With HSE06+D3(BJ), we obtain for MgAu2F8 in C2/m (-4.5% biaxial strain in the (001) plane) a volume per atom of 13.0 Å³/atom. In the lab, unstrained MgAu2F8 (P21/c) shows a volume of 14.02 Å³/atom (diffraction).